DFT-r2SCAN gives InAlP2 in P-4m2 a ΔH_f of -0.54 eV per atom. DFT-r2SCAN predicts that Cd2MgZnSe4 in Pm (remark: doubtful: it includes the strain energy of another functional's geometry) has a ΔH_f of -0.94 eV per atom. PET-OMAD-S (machine-learned potential) gives Au2SiPSb in Amm2 a ΔH_f of 0.21 eV per atom. r2SCAN+SOC predicts that Nb3CN2 in Amm2 (remark: doubtful: it includes the strain energy of another functional's geometry) has a ΔH_f of -0.99 eV per atom. r2SCAN+D3(BJ) gives a sheet of W3S4Se2 in Cm (1 layer) a ΔH_f of -0.77 eV per atom. PET-OMat-S (machine-learned potential) gives Pd5Pt3Ge4Si4 in Pm a ΔH_f of -0.53 eV per atom. SevenNet-0+D3(BJ) (machine-learned potential) gives a 2D sheet of InGa5Te6 in Cm (1-layer-thick film) a ΔH_f of -0.22 eV per atom. DFT (LDA) predicts that Re3WS4Se4 in R3m (remark: doubtful: it includes the strain energy of another functional's geometry) has a ΔH_f of -0.45 eV per atom. r2SCAN+rVV10 predicts that ScInO3 in R-3 has a ΔH_f of -2.89 eV per atom. PBEsol+D3(BJ) gives InGaAsSb in R3m (remark: doubtful: it includes the strain energy of another functional's geometry) a ΔH_f of -0.08 eV per atom. PET-OMat-S (machine-learned potential) gives Ag3As in P63cm a ΔH_f of 0.08 eV per atom. DFT-PBEsol predicts that δ′-Ti2N has a ΔH_f of -1.48 eV per atom. As measured, Ti2N (P42/mnm) has a formation enthalpy of -397.4 kJ/mol (handbook value quoted as experimental).